rVV10 run on rhombohedral Bi2BaTe4 [R-3m, #166] finished: mean atomic volume = 38.3 Å³/atom
PBEsol run on CdSc3N [Pm-3m] finished: mean atomic volume = 17.2 Å³/atom
TM run on ScTi2Al4 [I4/mmm] finished: mean atomic volume = 17.2 Å³/atom
PBEsol run on ZrCo2P2 [P-3m1], +2% uniaxial strain along [11-20] finished: mean atomic volume = 13.8 Å³/atom
PBEsol run on AlN [Fm-3m], -0.5% biaxial strain in the (001) plane finished: mean atomic volume = 8.2 Å³/atom; vs lab value: unstrained AlN (P63mc): volume = 10.43 Å³/atom (diffraction)
PBEsol run on tetragonal AlCuPt2 [I4/mmm, #139] finished: mean atomic volume = 13.6 Å³/atom
SevenNet-l3i5 (machine-learned potential) run on tetragonal MnSr2O4 [I4/mmm, #139], biaxially strained by +2.4% in the (100) plane (remark: not the ground state) finished: mean atomic volume = 13.8 Å³/atom; vs lab value: unstrained MnSr2O4 (I4/mmm): volume = 12.80 Å³/atom (diffraction)
r2SCAN+D3(BJ) run on Mg4ZrSnO8 [P2/m] finished: mean atomic volume = 11.1 Å³/atom
HSE06 run on CsRb2BiF6 [R3], +0.5% biaxial strain in the (0001) plane finished: mean atomic volume = 24.3 Å³/atom
PBEsol run on CSi3 [P3m1] finished: mean atomic volume = 14.6 Å³/atom
PBEsol run on trigonal SnSrF6 [P312, #149] finished: mean atomic volume = 17.3 Å³/atom
LDA run on cubic MgBaGe [F-43m, #216] finished: mean atomic volume = 30.7 Å³/atom; vs lab value: MgBaGe (P4/nmm): volume = 28.42 Å³/atom (diffraction)
r2SCAN run on zinc-blende BP [F-43m] finished: mean atomic volume = 11.7 Å³/atom; vs lab value: volume = 11.68 Å³/atom (diffraction)
r2SCAN run on Sc3SiTeSe [Imm2] finished: mean atomic volume = 22.2 Å³/atom
HSE06 run on orthorhombic ZrSc2N3 [Immm, #71], uniaxial strain ε = -1.5% along [010] finished: mean atomic volume = 11.4 Å³/atom
LDA run on CsRbIn2O4 [I-4] finished: mean atomic volume = 19.2 Å³/atom